According to r²SCAN, Ti2NBr (space group No. 187) ((0001) in-plane biaxial strain of -2%) has an electronic density of states near the Fermi level (within about 0.2 eV) of 0.443 states/eV per atom and a ⟨vF⟩ of 3.023 10⁵ m/s.

When unstrained Bi2O2Se (I4/mmm) is measured, a = 3.891, c = 12.21 Å (quoted from Boller 1973). According to GGA-PBEsol, Bi2O2Se (space group I4/mmm) (-4.5% uniaxial strain along [001]) has a lattice constant a of 3.914 Å, a c lattice constant of 11.60 Å, a theoretical density of 9.885 g/cm³, an average nearest-neighbour interatomic distance of 2.494 Å, a distance from oxygen to the closest atom in its first coordination shell of 2.308 Å and a longest O–neighbour distance in the first coordination sphere of 2.308 Å.

According to r²SCAN, Ni2Al (space group No. 164) (uniaxial strain ∥ [11-20]: +4.5%) has a V/N of 11 Å³ per atom.

At the GGA-PBEsol level, TiNb3O8 (space group No. 71) ((001) in-plane biaxial strain of -2%) shows a V/N of 11 Å³ per atom.

According to r²SCAN, BiScO3 (space group R3c) (remark: doubtful: it includes the strain energy of another functional's geometry) has an enthalpy of formation of -2.6 eV per atom.

Measurements on unstrained Sn (I41/amd) find a volume of 27.05 Å³/atom (diffraction). According to GGA-PBEsol, beta-Sn (space group No. 141) (uniaxial strain ∥ [110]: -0.8%) has a V/N of 27 Å³ per atom.

In the lab, SrBaTi2O6 (alloy, Pm-3m) shows a smallest direct gap of 3.96 eV (film, optical transmittance). At the rev-vdW-DF2 level, SrBaTi2O6 (space group No. 123) ((001) in-plane biaxial strain of +2%) shows a calculated smallest direct gap of 1.974 eV.

According to GGA-PBEsol, Hf2Ti3NbN6 (space group No. 8) has an average distance from the Nb site to its 6 nearest neighbors of 2.216 Å.

According to GGA-PBEsol, ScTaIn2As2 (space group No. 22) ((001) in-plane biaxial strain of +2.25%) has an electronic density of states near the Fermi level (within about 0.2 eV) of 0.493 states/eV per atom, an energy relative to the unstrained structure of 11.29 meV/atom and a mean in-plane stress (negative in compression) of 4.141 GPa.

At the LDA level, HgCdSeTe (space group No. 25) (constrained to the HgZnSeTe lattice) shows a wavenumber of the lowest-lying optical phonon at the Brillouin zone centre (negative if imaginary) of -28.78 cm^-1.

According to GGA-PBE, ZrNi4Zn (space group No. 216) has an electronic density of states near the Fermi level (within about 0.2 eV) of 0.609 states/eV per atom.

According to CHGNet 0.3.0 (machine-learned potential), cuprite (Cu2O) ((001) in-plane biaxial strain of +0.8%) has a wavenumber of the lowest-lying optical phonon at the Brillouin zone centre (negative if imaginary) of 57.05 cm^-1.

According to GGA-PBE, ScCuMn2S4 (space group No. 123) has an electronic density of states near the Fermi level (within about 0.4 eV) of 0.540 states/eV per atom, a spin polarization near EF of 26.52 % and a maximum spin magnetic moment on a single atom of 1.295 Bohr magnetons.

According to HSE06@PBE, RbAuSe (space group No. 63) ((001) in-plane biaxial strain of +1.5%) has a calculated band gap Eg of 2.6 eV.

As measured, MoSe1.5Te0.5 (alloy, P63/mmc) has an optical gap of 1.42 eV (1 layer, photoluminescence peak). At the LDA level, ordered MoSe1.5Te0.5 (space group No. 156) shows a calculated band gap Eg of 0.5 eV.

In the lab, GaN (F-43m) shows a band gap of 3.3 eV (zincblende, 0 K). According to r²SCAN, zinc-blende GaN (space group No. 216) has a calculated band gap Eg of 2.1 eV.